Calculated properties

crystal  space group  system  method  remark  result  expt.
monoclinic AlNbO4  C2/m  Ni_Al, 1 in 6  PBEsol  -  computed widest gap near the Fermi level 1.180 eV; computed gap between filled and empty levels 0.648 eV  -
BaIn2O4  P21/m  Si substituting for In (site 1 of 2), 1 in 8  r²SCAN  -  computed widest gap near the Fermi level 2.371 eV; computed gap between filled and empty levels 0.000 eV  undoped BaIn2O4 (monoclinic, P21/c): band gap 2.8 eV (powder, diffuse reflectance)
Ga3Al5PAs7  Pm  -  HSE06  -  computed widest gap near the Fermi level 1.987 eV; computed gap between filled and empty levels 1.987 eV  -
Ni2GeO4  I4_1/amd  -  PBEsol  -  computed widest gap near the Fermi level 0.598 eV; computed gap between filled and empty levels 0.598 eV  -
fergusonite LaNbO4  C2/c  Hf_Nb, 1 in 4  HSE06  doubtful: the cell isn't fully relaxed  computed widest gap near the Fermi level 3.758 eV; computed gap between filled and empty levels 0.829 eV; net spin moment of the cell 1 μB; largest spin moment on one atom 0.458 μB  undoped LaNbO4 (monoclinic fergusonite, C2/c): band gap 4.35 eV (powder, UV-vis diffuse reflectance)
WCl3Br  C2/m  I_Cl (2-fold site), 2.78% I  HSE06+D3(BJ)  -  computed widest gap near the Fermi level 0.990 eV; computed gap between filled and empty levels 0.990 eV  -
kesterite Ag2ZnGeSe4  -  B_Ge, 1 in 5  PBEsol  -  computed widest gap near the Fermi level 0.253 eV; computed gap between filled and empty levels 0.000 eV  -
FeVO4  I-4m2  Cl_O, 1 in 16  rev-vdW-DF2  -  computed widest gap near the Fermi level 0.875 eV; computed gap between filled and empty levels 0.000 eV  undoped FeVO4 (P-1): optical gap 2.1 eV
Al5As4Sb  Cm  -  HSE12  -  computed widest gap near the Fermi level 1.963 eV; computed gap between filled and empty levels 1.963 eV  -
Ge2Si  Pmm2  -  r2SCAN+rVV10  -  computed widest gap near the Fermi level 0.489 eV; computed gap between filled and empty levels 0.489 eV  -
In4Ga3P6As  R3m  Si_P (site 1 of 6), 1 in 18  r2SCAN+rVV10  doubtful  computed widest gap near the Fermi level 0.552 eV  -
W2SeTe3  P-6m2  -  HSE06  -  computed widest gap near the Fermi level 0.656 eV; computed gap between filled and empty levels 0.656 eV  -
Al3PSb2  Pm  -  HSE06  -  computed widest gap near the Fermi level 1.294 eV; computed gap between filled and empty levels 1.294 eV  -
KAgF6  R-3m  Au_Ag, 1 in 4  DSH  -  computed widest gap near the Fermi level 5.657 eV; computed gap between filled and empty levels 5.657 eV  -
Cs2Ni3S4  Fmmm  neutral V_S, 36-atom cell  r2SCAN+rVV10  -  computed widest gap near the Fermi level 0.928 eV; computed gap between filled and empty levels 0.928 eV  -
Sn2F3Cl  P2_13  neutral V_Cl, 24-atom cell  HSE06  -  computed widest gap near the Fermi level 3.243 eV; computed gap between filled and empty levels 0.320 eV; net spin moment of the cell 1 μB; largest spin moment on one atom 0.027 μB  -
GeSi4O10  F222  neutral V_O (site 3 of 3), 30-atom cell  HLE16  -  computed widest gap near the Fermi level 5.296 eV; computed gap between filled and empty levels 5.296 eV  -
Pd2AgS3  P-3m1  neutral Pd vacancy (6-fold site), 36-atom cell  LDA  -  computed widest gap near the Fermi level 0.348 eV; computed gap between filled and empty levels 0.000 eV  -
ZnGaAlSe3Te  P1  neutral Se vacancy (site 1 of 3), 35-atom cell  HSE06  -  computed widest gap near the Fermi level 2.486 eV; computed gap between filled and empty levels 2.486 eV  -
Pb6S2Se3Te  P-3m1  neutral Te_S, 48-atom cell  HSE06  -  computed widest gap near the Fermi level 0.775 eV; computed gap between filled and empty levels 0.775 eV  -
MgBi2Te4  R-3m  -  HSE06+D3(BJ)  -  computed widest gap near the Fermi level 1.177 eV; computed gap between filled and empty levels 1.177 eV  -
In3Ga3P2As4  P1  -  r²SCAN  -  computed widest gap near the Fermi level 0.302 eV; computed gap between filled and empty levels 0.302 eV  -
Cd2Hg3Zn3S8  P-4  -  RS-DDH  -  computed widest gap near the Fermi level 1.740 eV; computed gap between filled and empty levels 1.740 eV  -
B5N2P2As  I-4m2  Se_P, 10% Se  LDA  -  computed widest gap near the Fermi level 0.334 eV; computed gap between filled and empty levels 0.000 eV  -